1. Th2S3-type titanium(III) oxide, Hf_Ti (site 2 of 2), sublattice concentration 1/16: evGW0@r2SCAN (remark: doubtful) calculated widest DOS gap near the Fermi level EF 0.566 eV, calculated E_gap (HOMO-LUMO) 0.566 eV [expt.: undoped Ti2O3 (corundum, R-3c): band gap 0.2 eV (optical conductivity)]
2. Hf2MnRh [P4/mmm]: r²SCAN lattice constant a 3.189 Å, lattice parameter c 6.396 Å
3. gamma′-Ni3Al [Pm-3m], Au substituting for Al, 1 in 8: LDA (remark: doubtful: it includes the strain energy of another functional's geometry) energy of substitution 2.70 eV
4. GaAl5PAs5 [Pmm2, No. 25], Ge_P, sublattice concentration 1/4: PET-MAD-S 1.6 (machine-learned potential) energy of substitution 1.89 eV
5. Pt4SSe5Te2 [P1], neutral Se interstitial, 24-atom cell, from the pure elements: HSE06 (remark: doubtful: it includes the strain energy of another functional's geometry) formation enthalpy 1.96 eV
6. Ba2Au [Fd-3m], (110) surface, 11.6 Å film: v2-sregTM E_vac − EF 2.50 eV
7. Ca2PtAuN [P4/mmm, No. 123], P_N, sublattice concentration 1/8: EV93 near-Fermi-level density of states (DOS, window half-width ≈ 0.4 eV) 0.442 states/eV per atom
8. Cu2ZnGa2S5 [Cm, No. 8]: rSCAN (remark: doubtful: it includes the strain energy of another functional's geometry) formation energy per atom -0.76 eV per atom
9. InAl4As3Sb2 [Imm2, No. 44]: r²SCAN electron effective mass 0.14 m0
10. Ir2PtNiAl4(110) [P4mm, No. 99], film thickness 8.3 Å: HSE06 E_vac − EF 4.98 eV
11. Mg2CdZn2S5(100) [I-4m2, No. 119], film thickness 7.8 Å: HSEsol calculated direct band gap 3.333 eV
12. Li2CaAg2As2 [R-3m], (10-11) surface, 3.7 Å film: r2SCAN+SOC CBM depth below vacuum 3.44 eV
13. AuAsO3 [C2/m], F substituting for O (2-fold site), 1 in 24: r²SCAN lattice constant a 4.999 Å, b-axis lattice constant 8.451 Å, lattice parameter c 6.397 Å, doped-site bond distance d_avg, averaged over the 2 nearest neighbours 2.014 Å, relative variation of the volume per atom 2.103 %
14. Au2Zn3 [P-3m1, No. 164], Pd_Au, sublattice concentration 1/18: HSE06 energy of substitution -0.65 eV
15. In2SeS [Pmn2_1, No. 31], atomically thin sheet, 3 monolayers: LDA calculated band-gap energy 0.84 eV
16. Mg3CdZn2Te3S3 [Pm, No. 6]: r²SCAN (remark: doubtful: it includes the strain energy of another functional's geometry) formation energy per atom -0.98 eV per atom